First-principles data

beta-SrCN2 (space group R-3m)
functional: vdW-DF2
lattice constant a: 4.019 Å
lattice constant c: 15.383 Å
experiment: a = 3.973, c = 15.028 Å (293 K, diffraction)

greenockite (cadmium sulphide)
functional: PBE+D3
remark: the highest polar mode's
TO phonon at Γ: 235 cm⁻¹
experiment: zone-centre TO phonon = 240 cm⁻¹

rhombohedral YbFe2O4 (space group R-3m, #166)
functional: revPBE+D3
remark: D3 may have made this false
computed band gap: 0.00 eV
experiment: YbFe2O4 (R-3m): optical gap = 0.1 eV (approximate, linear extrapolation of absorption coefficient, ~50 nm film on YSZ (111), optical absorption edge extrapolation)

eulytite (bismuth orthosilicate)
functional: RPBE
formation energy: -1.86 eV per atom

cubic barium fluoride
functional: PBE0
isotropic shear modulus: 25.8 GPa
isotropic Young's modulus: 67.4 GPa
isotropic Poisson's ratio: 0.306
elastic constant C11: 92.9 GPa
elastic constant C12: 40.5 GPa
elastic constant C13: 40.5 GPa
experiment: shear modulus = 25 GPa, Young's modulus = 66.03 GPa (surface modulus of uncoated optical substrate), Poisson's ratio = 0.309 (298 K, adiabatic, Hill average of single-crystal elastic constants, ultrasonic), C11 = 91.99 GPa (single crystal, 298 K), C12 = 40.3 GPa (fluorite, single crystal)

orthorhombic gadolinium orthoferrite
functional: revPBE+D3
isotropic shear modulus: 72.0 GPa
isotropic Young's modulus: 189 GPa
isotropic Poisson's ratio: 0.314
elastic constant C11: 261 GPa
elastic constant C12: 136 GPa
elastic constant C13: 129 GPa

B2 zirconium cobalt
functional: DFT (r2SCAN)
spin moment of Zr: 0.23 μB

orthorhombic ferric oxychloride (space group Pmmn, #59)
functional: PBEsol, Reuss's bound, as under hydrostatic pressure
bulk modulus: 7 GPa
experiment: bulk modulus = 45 GPa (FeOCl type, 6 K, XRD equation of state)

perovskite rubidium manganese trifluoride (space group Pm-3m, #221)
functional: PBEsol+U
remark: of the electrons alone, at long wavelengths, on the crystal relaxed again in that, with a U of 3.9 eV on Mn
refractive index: 1.56
birefringence: 0.000
experiment: refractive index = 1.483

orthoferrite ytterbium ferrite
functional: RPBE
spin moment of Yb: 0.52 μB
spin moment of Fe: 3.17 μB

vysotskite (palladium(II) sulfide)
functional: vdW-DF3-opt2
volume: 17.3 Å³ per atom
experiment: volume = 17.08 Å³/atom (diffraction)

olivine magnesium orthosilicate
functional: revTPSS
lattice constant a: 10.225 Å
lattice constant b: 5.999 Å
lattice constant c: 4.775 Å
experiment: a = 10.192, b = 5.978, c = 4.752 Å (diffraction, on the paper's own axes)

antifluorite sodium selenide
functional: vdW-DF-cx
formation energy: -1.06 eV per atom
experiment: formation enthalpy = -337.7 kJ/mol (single crystal, 298.15 K, average of two measurements, solution calorimetry)

3C-silicon carbide
functional: optB88-vdW
TO phonon at Γ: 774 cm⁻¹
experiment: zone-centre TO phonon = 793 cm⁻¹ (3C (zincblende), inelastic X-ray scattering)

KInS2 (space group C2/c)
functional: DFT (PBE)
volume: 29.3 Å³ per atom
experiment: volume = 27.91 Å³/atom (diffraction)

h-holmium manganite
functional: r2SCAN+U
lattice constant a: 6.103 Å
lattice constant c: 11.412 Å
experiment: a = 6.141, c = 11.434 Å (X-ray diffraction)

Eu3Fe5O12 (space group Ia-3d)
functional: DFT (r2SCAN)
bulk modulus: 152 GPa
experiment: bulk modulus = 155 GPa (garnet, single crystal, 298 K, from single-crystal stiffnesses)

hP12-WB2 (space group P63/mmc)
functional: PBE+D3
lattice constant a: 2.993 Å
lattice constant c: 13.970 Å
experiment: a = 2.986, c = 13.887 Å (polycrystal, Guinier X-ray powder diffraction)

chalcostibite copper antimony disulfide (space group Pnma, #62)
functional: DFT (PBE)
formation energy: -0.25 eV per atom
experiment: formation enthalpy = -119 kJ/mol (298 K, EMF)

orthorhombic diindium tritelluride (space group Imm2, #44)
functional: r2SCAN+D3
formation energy: -0.42 eV per atom
experiment: In2Te3 (ZnS type, F-43m): formation enthalpy = -199 kJ/mol (298 K)

hexagonal terbium diboride (space group P6/mmm, #191)
functional: r2SCAN+D4
volume: 12.2 Å³ per atom
experiment: volume = 12.20 Å³/atom (diffraction)

fluorite terbium dioxide, 4f electrons not frozen in the core
functional: DFT (LDA)
remark: in its own antiferromagnetic order
net magnetic moment: 0.00 μB per atom

trirutile zinc tantalate
functional: DFT (PBEsol)
static dielectric constant: 40.2
experiment: ZnTa2O6 (Pbcn): static permittivity = 38 (ceramic, at microwave frequency)

2H-molybdenum diselenide, structure from r2SCAN with the rVV10 vdW correction
functional: G₀W₀@r2SCAN, plus r2SCAN's shift by spin-orbit coupling
computed band gap: 1.27 eV
experiment: band gap = 1.11 eV